Calculated properties

AgI3 (R-3m) by GFN1-xTB (tight binding) => average volume per atom 38.3 Å³/atom
rock-salt zirconium monosulfide (Fm-3m) by LAK => average volume per atom 18.4 Å³/atom [measured: ZrS (P4/nmm): volume 19.88 Å³/atom (diffraction)]
hexagonal AsBeLi (P6₃mc) by DFT-PBEsol => average volume per atom 13.2 Å³/atom [measured: AsBeLi (P4/nmm): volume 14.57 Å³/atom (diffraction)]
ZrTiCl5F (I4mm) by DFT-PBEsol (remark: not the ground state) => average volume per atom 26.6 Å³/atom